According to HSE06@PBE, CdInGaO4 [Imma] has a calculated minimum direct band gap of 2.421 eV.

According to PET-OMAD-S (machine-learned potential), TiMo2 [I4/mmm] has a single-crystal elastic constant C44 of 53.30 GPa, a Hill-averaged Poisson ratio of 0.347, a polycrystalline longitudinal sound velocity of 5.667 km/s, a transverse acoustic velocity vT in polycrystalline form of 2.744 km/s and a θD from the mean sound velocity of 369.5 K.

At the MACE-MPA-0 (machine-learned potential) level, Bi2RuFeO6 [R3] ((0001) in-plane biaxial strain of +3%) shows a mean in-plane stress (negative in compression) of 4.252 GPa.

At the MACE-MPA-0 (machine-learned potential) level, rocksalt hafnium monocarbide [Fm-3m] ((110) in-plane biaxial strain of -3%) shows a V/N of 12.0 Å^3/atom.

According to WC, PbTe [Fm-3m] (at 4 GPa) has a V/N of 31.3 Å^3/atom. Measurements on PbTe (Fm-3m) at ambient pressure find a volume of 33.60 Å³/atom (diffraction).

At the rev-vdW-DF2 level, ZnFeSe2 [P-4m2] (uniaxial strain ε = -2% along [001]) shows a lattice parameter a of 3.984 Å, a c-axis length of 5.268 Å, a mass per unit volume of 5.545 g/cm^3, a nearest-neighbor distance averaged over all atoms of 2.480 Å, a shortest Se nearest-neighbour distance of 2.480 Å and a maximum distance from Se to its first-shell neighbors of 2.480 Å.

At the DFT (PBEsol) level, Li2BiNbO6 [R3] shows a calculated energy gap of 1.51 eV.

According to PET-OMat-S (machine-learned potential), ZrNbSi2 [Pmmm] has a Hill shear modulus of 54.09 GPa, a VRH-averaged elastic modulus E of 143.3 GPa, a Hill-averaged Poisson ratio of 0.325, a polycrystalline longitudinal sound velocity of 5.976 km/s, a transverse acoustic velocity vT in polycrystalline form of 3.042 km/s and a θD from the mean sound velocity of 394.2 K.

At the DFT (PBE) level, MoNbSe4 [Cmmm] shows a mass per unit volume of 6.170 g/cm^3, a nearest-neighbor distance averaged over all atoms of 2.536 Å, a lattice parameter a of 8.898 Å, a b of 8.949 Å, a c-axis length of 3.412 Å and a mean bond length between the Nb site and its 6 nearest neighbours of 2.576 Å.

According to PBE+D3(BJ), W2MoReTe8 [Pm] (-1.6% biaxial strain in the (001) plane) has a V/N of 24.3 Å^3/atom.

At the rev-vdW-DF2 level, PtWSe4 [P2/m] shows a V/N of 21.6 Å^3/atom.

According to PBE+U, Rb2Co3CrF12 [C2/m] has a net magnetic moment μ of 0.06 Bohr magnetons per atom.

According to DFT (PBE), KBiZr2O6 [Fm-3m] has a V/N of 14.4 Å^3/atom.

At the SevenNet-l3i5 (machine-learned potential) level, WMoO6 [P4/mmm] shows a minimum optical phonon frequency ω_min at the Γ point (imaginary modes negative) of -283.2 cm⁻¹.

At the PET-OMAD-S (machine-learned potential) level, a nanosheet of BiSbSeTe2 shows a minimum optical phonon frequency ω_min at the Γ point (imaginary modes negative) of 38.27 cm⁻¹.

According to MACE-MPA-0 (machine-learned potential), Sr2NbZrO6 [P4/mmm] has a single-crystal elastic constant C44 of 58.61 GPa.

According to MACE-MPA-0 (machine-learned potential), AgCu2Al [R3m] has a V/N of 14.5 Å^3/atom.

At the DFT (PBE) level, BaSrO2 [R-3m] ((0001) in-plane biaxial strain of -3%) shows a strain component in the direction normal to (0001) of 2.008 %.

At the TPSS level, Pt6InAs [P4/mmm] (at the lattice parameters of Pt6InSb) shows a DOS within ~0.2 eV of EF of 0.705 states/eV per atom.

According to rSCAN, Mg2CdIn2SiO8 [Cm] has an electron effective mass of 0.30 mₑ.

According to DFT (PBEsol), BaMgTe4 [P2_1/c] has an electron effective mass of 0.36 mₑ.

At the DFT (PBEsol) level, Cu2InAlO4 [P-3m1] shows a minimum optical phonon frequency ω_min at the Γ point (imaginary modes negative) of 45.50 cm⁻¹.

At the DFT (PBEsol) level, Sc2InAlN4 [R-3m] shows an orientationally averaged effective hole mass (harmonic average) of 0.639 mₑ, a Hill shear modulus of 123.7 GPa, a VRH-averaged elastic modulus E of 310.8 GPa, a single-crystal elastic constant C11 of 407.4 GPa and a single-crystal elastic constant C12 of 134.3 GPa.

At the r2SCAN meta-GGA level, Sn5S2Se3 [C2/m] shows a formation energy from the elements of -0.40 eV/atom.

At the HSE06@PBE level, a nanosheet of SbInSe2Te shows a calculated minimum direct band gap of 0.678 eV.

At the HSE06@PBE level, a sheet of HfZrO3Te (+1% uniaxial strain along a shortest lattice vector) shows a calculated minimum direct band gap of 1.671 eV.

At the PET-OMAD-S (machine-learned potential) level, HfZrO4 [P-4m2] (+2.4% biaxial strain in the (001) plane, other dimensions held) shows an E_strained − E_unstrained of 22.09 meV per atom and a mean in-plane stress (negative in compression) of 12.86 GPa.

According to LAK, HfV3O8 [C222] has a net magnetic moment μ of 0.25 Bohr magnetons per atom.

According to PET-OMat-S+D3(BJ) (machine-learned potential), Sb4S4BrI3 [Pm] has a Hill shear modulus of 12.26 GPa, a VRH-averaged elastic modulus E of 30.97 GPa and a Hill-averaged Poisson ratio of 0.263.

According to PET-OMat-S+D3(BJ) (machine-learned potential), Li2TaNbO6 [R3] (uniaxial strain ε = -0.8% along [0001]) has an E_strained − E_unstrained of 0.414 meV per atom and an applied uniaxial stress (σ > 0 for tension) of -1.585 GPa.

At the r2SCAN meta-GGA level, RbCs3BrICl2 [P4/mmm] shows a calculated minimum direct band gap of 4.766 eV.

According to DFT (PBEsol), GaAlP2 [Pmc21] (remark: without LO-TO splitting) has a maximum zone-center phonon frequency (no LO-TO splitting) of 434 cm⁻¹.